{"compound": "orthorhombic nickel tungsten oxide (NiWO₄)", "space_group": "#65", "system": "spins ferromagnetic", "method": "rev-vdW-DF2", "net magnetization [μB per atom]": 0.25}
{"compound": "WMo3Te8", "space_group": "Pmm2", "method": "rev-vdW-DF2", "formation energy from the elements [eV per atom]": -0.20}
{"compound": "Ga2B4N5As", "space_group": "P3m1", "system": "at 0.5 GPa", "method": "PBE+D3(BJ)", "lattice constant a [Å]": 2.582, "c lattice constant [Å]": 22.15, "crystal density [g/cm3]": 4.256, "nearest-neighbor distance averaged over all atoms [Å]": 1.719, "shortest B–neighbor distance in the first coordination shell [Å]": 1.490, "maximum first-shell B–neighbour separation r_max [Å]": 1.573}
{"compound": "fcc Ca", "method": "RPBE", "C44 [GPa]": 19.10, "VRH Poisson's ratio": 0.331, "isotropic aggregate V_P [km s⁻¹]": 4.734, "polycrystalline transverse sound velocity [km s⁻¹]": 2.381, "θ_D from the mean sound velocity [K]": 228.0, "experiment": "C44 14 GPa (single crystal), Poisson's ratio 0.31 (fcc, polycrystal), longitudinal speed of sound 4.39 km/s, transverse speed of sound 2.49 km/s, Debye temperature 230 K (fcc)"}
{"compound": "tetragonal TiPbO₃", "space_group": "#99", "system": "+3% uniaxial strain along [100]", "method": "HSE06 hybrid DFT", "calculated band gap [eV]": 3.22}
{"compound": "monoclinic scandium aluminum oxide (ScAlO₃)", "space_group": "#8", "method": "MACE-MPA-0 (machine-learned potential)", "remark": "without LO-TO splitting", "highest phonon wavenumber at q = 0 (without LO–TO splitting) [1/cm]": 709}
{"compound": "monoclinic niobium chromium selenide (Nb₂CrSe₄)", "space_group": "#12", "system": "+2% uniaxial strain along [100], other dimensions held", "method": "SevenNet-0 (machine-learned potential)", "E_strain [meV per atom]": 2.530, "applied uniaxial stress (σ > 0 for tension) [GPa]": 2.137}
{"compound": "Ti2Pt2SiGe", "space_group": "P-4m2", "system": "-3.6% uniaxial strain along [100], other dimensions held", "method": "DFT (PBEsol)", "remark": "without LO-TO splitting", "highest phonon wavenumber at q = 0 (without LO–TO splitting) [1/cm]": 355}
{"compound": "trigonal hafnium zirconium niobium nitride (HfZrNbN₃)", "space_group": "#164", "system": "+3% biaxial strain in the (0001) plane", "method": "DFT (PBEsol)", "mean density of states in a window of roughly ±0.4 eV centred on E_F [states/eV per atom]": 0.363, "E_strain [meV per atom]": 29.23, "mean biaxial stress (tension positive) [GPa]": 13.82}
{"compound": "orthorhombic AgAu₂Sn intermetallic", "space_group": "#25", "method": "DFT (PBEsol)", "cell volume per atom [Å^3/atom]": 18.4}
{"compound": "monoclinic ordered Si₀.₅Ge₂.₅N₄", "space_group": "#6", "system": "+1.5% uniaxial strain along [001], other dimensions held", "method": "PET-OMat-S (machine-learned potential)", "E_strain [meV per atom]": 2.527, "applied uniaxial stress (σ > 0 for tension) [GPa]": 4.368}
{"compound": "tetragonal strontium iron tantalum oxide (Sr₂FeTaO₆)", "space_group": "#123", "method": "DFT (PBEsol)", "net magnetization [μB per atom]": 0.35}
{"compound": "trigonal Ge₂Si", "space_group": "#164", "method": "DFT (PBE)", "cell volume per atom [Å^3/atom]": 22.6}
{"compound": "GaAlB2N4", "space_group": "Cm", "method": "DFT-LDA", "remark": "doubtful: it includes the strain energy of another functional's geometry", "formation energy from the elements [eV per atom]": -1.01}
{"compound": "rhombohedral silver manganese oxide (AgMn₄O₈)", "space_group": "#166", "method": "PET-OMat-S (machine-learned potential)", "cell volume per atom [Å^3/atom]": 13.2}
{"compound": "L12 Ni₃Fe", "method": "r2SCAN meta-GGA", "C12 [GPa]": 167.7, "C44 [GPa]": 142.3, "highest spin moment of any atom [μB]": 3.163, "VRH Poisson's ratio": 0.288, "isotropic aggregate V_P [km s⁻¹]": 6.280, "polycrystalline transverse sound velocity [km s⁻¹]": 3.425, "experiment": "C12 148 GPa (298 K), C44 123 GPa (rectangular parallelepiped resonance), ordered moment 2.99 μB (Cu3Au type, for Fe, ordered state)"}
{"compound": "LiPt2", "space_group": "Fd-3m", "method": "WC", "mean density of states in a window of roughly ±0.2 eV centred on E_F [states/eV per atom]": 0.385}
{"compound": "cubic AlAg₃ intermetallic", "space_group": "#221", "method": "r2SCAN+rVV10", "calculated band gap [eV]": 0.00}
{"compound": "CuO", "system": "sheet", "method": "DFT-LDA", "remark": "doubtful", "mean density of states in a window of roughly ±0.2 eV centred on E_F [states/eV per atom]": 0.680}
{"compound": "rhombohedral manganese hafnium oxide (MnHfO₃)", "space_group": "#148", "method": "DFT (PBEsol)", "remark": "doubtful: it includes the strain energy of another functional's geometry", "formation energy from the elements [eV per atom]": -2.54}
{"compound": "orthorhombic ordered Si₀.₅Ge₀.₅", "space_group": "#44", "method": "HSE06 hybrid DFT", "calculated E_g (direct) [eV]": 1.011}
{"compound": "PdCoOS", "space_group": "R3m", "system": "-1% biaxial strain in the (11-20) plane", "method": "LAK", "⟨v_F⟩ [10⁵ m/s]": 5.425, "E_strain [meV per atom]": 2.923, "mean biaxial stress (tension positive) [GPa]": -3.367}
{"compound": "ScGe2SbTe5", "space_group": "P3m1", "method": "HSE06 hybrid DFT", "calculated E_g (direct) [eV]": 0.663}
{"compound": "tetragonal MgLi₂Sb₂O₇", "space_group": "#139", "system": "at 6 GPa", "method": "PBE+D4", "calculated band gap [eV]": 1.01}